Calculated properties

crystal; method; calculated smallest direct gap [eV]; experimental value
α-cristobalite silicon dioxide; HSE03; 7.101; SiO2 (P42/mnm): optical gap 8.75 eV (single crystal, 290 K, optical absorption threshold)